DFT results

| Formula | Symmetry | Case | measured | Functional | Remark | Theoretical band gap [eV] |
|---|---|---|---|---|---|---|
| Ni5Ag4 | I4/mmm | on the lattice of Pd5Ag4 | - | WC | - | 0.00 |
| Fe2Ni9Cu | #123 | - | - | mTASK | - | 0.00 |
| UCo2Ni2Sn | #44 | - | - | PBEsol | - | 0.00 |
| Al2SbP | #122 | 1 GPa | - | AM05 | - | 0.75 |
| MnRe2O8 | #164 | +1.5% equibiaxial strain in (0001) | - | PBEsol | not the ground state | 1.57 |
| CsPbInCl6 | #149 | - | - | DSH | - | 6.38 |
| CsKTl2Se4 | I4 | - | - | HSE06 | - | 2.00 |
| In3BAs4 | #8 | - | - | HSE06 | - | 0.23 |
| La6GeTe3S2 | C2/m | +2.4% uniaxial strain along [010], other dimensions held | - | HSE06 | - | 0.00 |
| Zn4SnTe5 | Imm2 | - | - | GLLB-SC | - | 1.64 |
| Cs2PuCl6 | #164 | - | - | HISS | - | 3.95 |
| MgBi2O6 | #136 | - | band gap 1.8 eV (powder, optical band gap) | B3PW91 | - | 1.32 |
| Mn3Pt | Pm-3n | spins up-up-down | Mn3Pt (cubic L1_2, Pm-3m): band gap 0 eV (metallic, no gap) | BLYP | - | 0.00 |
| SrBi2TiO6 | #146 | - | - | HSE06 | - | 4.05 |
| PtF3 | #150 | - | - | PBEsol | - | 0.00 |
| Li2MgBr4 | #65 | - | - | rSCAN | - | 5.40 |